DFT results

| Formula | Symmetry | System | Functional | Remark | Maximum zone-center phonon frequency (no LO-TO splitting) [1/cm] | expt. |
|---|---|---|---|---|---|---|
| Bi2S2Te | C2/m, No. 12 | -0.75% uniaxial strain along [100] | rev-vdW-DF2 | without LO-TO splitting | 234 | - |
| InSr3O | Pm-3m, No. 221 | +2% biaxial strain in the (001) plane, other dimensions held | r2SCAN | without LO-TO splitting | 229 | - |
| rhombohedral Bi2Se3 | - | -1.5% uniaxial strain along [0001] | GFN1-xTB (tight binding) | without LO-TO splitting | 207 | Bi2Se3 (R-3m): highest zone-centre phonon = 178 cm⁻¹ (at 4 K, by Raman scattering, on a single crystal) |
| MgB2SeS3 | Cm, No. 8 | +0.75% biaxial strain in the (100) plane | HSE06 | without LO-TO splitting | 798 | - |
| B3N2P | Imm2, No. 44 | +3.6% biaxial strain in the (100) plane | PBEsol | without LO-TO splitting | 909 | - |
| AuPO4 | I-4 | - | MACE-MPA-0 (machine-learned potential) | without LO-TO splitting | 894 | - |
| SnNiCu2O4 | P2/m, No. 10 | - | PET-OMat-S (machine-learned potential) | without LO-TO splitting | 654 | - |
| V3W5 | Im-3m | - | PET-OMat-S (machine-learned potential) | without LO-TO splitting | 292 | - |